Simulation summary

rev-vdW-DF2 predicts that trigonal Sc2GeSb2S7 (space group P-3m1, no. 164) has an enthalpy of formation of -1.0 eV per atom.

PW91 predicts that tetragonal HfTiSnSiO8 (space group I-4m2, no. 119) (under an applied pressure of 4 GPa) has a computed electronic band gap of 2.8 eV.

Experiment gives CuI (F-43m) a volume of 27.74 Å³/atom (diffraction). PBE gives gamma-CuI (space group F-43m) a cell volume per atom of 29 Å³ per atom.

MACE-MPA-0 (machine-learned potential) gives hexagonal close-packed Cd (ε_biax = +2% in the (0001) plane, all other strains zero) (remark: without LO-TO splitting) a highest phonon wavenumber at q = 0 (without LO–TO splitting) of 80 cm^-1.

r2SCAN gives cubic NiSe (space group F-43m, no. 216) a density of states within about 0.2 eV of the Fermi energy of 0.969 states/eV per atom and an average vF of 5.500 10⁵ m/s.

PBE+D3(BJ) predicts that NbSTe (space group P-3m1) (P3m1 order with 25% unlike pairs) has a ρ of 6.387 g cm⁻³, an average nearest-neighbour interatomic distance of 2.565 angstrom, a lattice constant a of 3.476 angstrom and a lattice parameter c of 25.11 angstrom.

PBE predicts that orthorhombic YbNbO4 (space group Cmmm, no. 65) (remark: 4f levels left out) has a mh* (harmonic average over directions) of 2.271 m0.

SCAN gives tetragonal SrPbTi2O6 (space group P4/mmm, no. 123) (remark: doubtful) a mh* (harmonic average over directions) of 1.410 m0.

In the lab, ScN (Fm-3m) shows a volume of 11.46 Å³/atom (diffraction). LDA predicts that rock salt ScN (space group Fm-3m, no. 225) has a cell volume per atom of 11 Å³ per atom.

Experimentally, CdS (P63mc) has a band gap of 2.4 eV (greenockite). HSE06@PBE predicts that hexagonal CdS has a computed electronic band gap of 2.0 eV.

PBE gives Sr2VNbO6 (space group P4/mmm) a density of states within about 0.2 eV of the Fermi energy of 0.274 states/eV per atom, a spin polarization near the Fermi level of 55.44 % and a maximum local spin moment of 1.275 Bohr magnetons.

PBE gives tetragonal SrSnTi2O6 (space group P4/mmm, no. 123) (under an applied pressure of 2 GPa) a computed smallest valence-to-conduction band gap at the same k-point of 1.688 eV.

AM05 gives hcp Pd (remark: doubtful) a density of states within about 0.2 eV of the Fermi energy of 2.468 states/eV per atom.

PBE gives Fe2PtPdNi8 (space group P2/m) (+3% biaxial strain in the (001) plane) a total magnetic moment per atom of 1.0 μ_B/atom.

In the lab, BN (hexagonal (layered), P63/mmc) shows a smallest direct gap of 6.42 eV (film, 300 K, photocurrent excitation spectroscopy). GW (G0W0 from PBEsol) predicts that hexagonal BN (space group P63/mmc, no. 194) ((0001) plane strained biaxially by +3.6%) has a computed smallest valence-to-conduction band gap at the same k-point of 4.884 eV.

PBE predicts that tetragonal LuPd2 (space group I4/mmm, no. 139) (remark: without LO-TO splitting) has a highest phonon wavenumber at q = 0 (without LO–TO splitting) of 138 cm^-1.